{"formula": "Sn3Ge", "sg": "P-4m2", "case": "-0.8% biaxial strain in the (001) plane", "xc": "PW91", "near-Fermi-level density of states (DOS, window half-width ≈ 0.2 eV) [states/eV per atom]": 0.092, "energy relative to the unstrained structure [meV per atom]": 0.856, "average in-plane stress (tensile positive) [GPa]": -0.520}
{"formula": "Pr5Co2Sb (praseodymium cobalt antimonide)", "sg": "I4/mcm, No. 140", "xc": "DFT (PBE)", "cell parameter a [Å]": 7.954, "lattice constant c [Å]": 13.73}
{"formula": "HgCdSTe", "sg": "R3m, No. 160", "case": "at 1 GPa", "xc": "DFT (PBEsol)", "volume change [%]": -1.940}
{"formula": "Pb2SSe", "case": "nanosheet", "xc": "HSE06@PBE", "remark": "doubtful", "E_vac − E_VBM [eV]": 4.72}
{"formula": "spinel Si3N4", "experiment": "band gap 5.05 eV", "xc": "DFT (PBE)", "computed smallest valence-to-conduction band gap at the same k-point [eV]": 3.374}
{"formula": "MgI2O6", "sg": "P3", "case": "-0.8% biaxial strain in the (0001) plane", "xc": "HSE06@PBE", "computed smallest valence-to-conduction band gap at the same k-point [eV]": 4.785}
{"formula": "Pt5Pd3Si8 (platinum palladium silicide)", "sg": "Pm, No. 6", "case": "at 4.5 GPa", "xc": "LAK", "computed energy band gap [eV]": 0.00}
{"formula": "β-CuCl", "case": "-1% biaxial strain in the (0001) plane", "experiment": "unstrained CuCl (P63mc): volume 21.25 Å³/atom (diffraction)", "xc": "PW91", "cell volume per atom [Å³/atom]": 20.2}
{"formula": "WS2", "case": "sheet, +4.5% uniaxial strain along a shortest lattice vector, other dimensions held", "xc": "DFT (PBE)", "energy relative to the unstrained structure [meV per atom]": 23.40, "σ2D (uniaxial, tensile positive) [N/m]": 5.479}
{"formula": "Au-In compound AuIn4", "sg": "Ccce, No. 68", "case": "+1% biaxial strain in the (010) plane", "xc": "r2SCAN meta-GGA", "maximum first-shell Au–neighbour separation r_max [Å]": 2.868, "strain perpendicular to the (010) plane [%]": -1.307}
{"formula": "Ga4SeS3", "sg": "P3m1, No. 156", "case": "-2.4% biaxial strain in the (0001) plane", "xc": "r2SCAN+D3(BJ)", "computed energy band gap [eV]": 2.01}
{"formula": "Ga4PN3", "sg": "P-43m, No. 215", "xc": "SCAN", "cell volume per atom [Å³/atom]": 13.4}
{"formula": "Pb2Sn4S3Se3", "sg": "Pm, No. 6", "case": "-1% uniaxial strain along [001]", "xc": "rSCAN", "computed smallest valence-to-conduction band gap at the same k-point [eV]": 0.645}
{"formula": "high quartz (SiO2)", "case": "-1.2% biaxial strain in the (10-10) plane", "xc": "SevenNet-0 (machine-learned potential)", "energy relative to the unstrained structure [meV per atom]": 2.584, "average in-plane stress (tensile positive) [GPa]": -2.463}
{"formula": "CdZn5S5Se", "sg": "P3m1, No. 156", "xc": "PBEsol+D3(BJ)", "remark": "doubtful: it includes the strain energy of another functional's geometry", "E_form [eV/atom]": -0.78}
{"formula": "Si2GeO6", "sg": "C222, No. 21", "case": "+1% biaxial strain in the (001) plane", "xc": "DFT (PBEsol)", "effective mass of electrons [m_0]": 0.53}
{"formula": "BaSrHf2O6 (barium strontium hafnium oxide)", "sg": "Amm2, No. 38", "xc": "PBE0@PBE", "computed smallest valence-to-conduction band gap at the same k-point [eV]": 6.417}
{"formula": "Sn3SeTe2", "sg": "P-3m1, No. 164", "case": "at 2 GPa", "xc": "DFT (PBE)", "cell volume per atom [Å³/atom]": 29.8}
{"formula": "NbWSi4 (niobium tungsten silicide)", "sg": "Amm2, No. 38", "case": "+2.4% biaxial strain in the (010) plane, other dimensions held", "xc": "DFT (PBE)", "remark": "doubtful", "energy relative to the unstrained structure [meV per atom]": 19.73}
{"formula": "Sn2CGe", "sg": "P3m1", "case": "-1% uniaxial strain along [0001]", "xc": "r2SCAN meta-GGA", "near-Fermi-level density of states (DOS, window half-width ≈ 0.2 eV) [states/eV per atom]": 0.165, "mean Fermi speed [10⁵ m/s]": 3.947}
{"formula": "WCrO4 (tungsten chromium oxide)", "sg": "Cmmm, No. 65", "xc": "MACE-MPA-0 (machine-learned potential)", "remark": "doubtful: it relaxed to a cell whose proportions differ from the given one's by over 8%", "cell volume per atom [Å³/atom]": 11.4}
{"formula": "Pt4SiSn3", "sg": "Pm", "xc": "PET-MAD-S 1.6 (machine-learned potential)", "E_form [eV/atom]": -0.53}
{"formula": "Co4HfZrSi4", "sg": "Cmmm", "case": "-1.5% uniaxial strain along [010]", "xc": "MACE-MPA-0 (machine-learned potential)", "cell volume per atom [Å³/atom]": 13.5}
{"formula": "MgSc2N2F2", "sg": "F-43m, No. 216", "xc": "r2SCAN meta-GGA", "remark": "doubtful", "hole conductivity effective mass (directional harmonic mean) [m_0]": 2.279}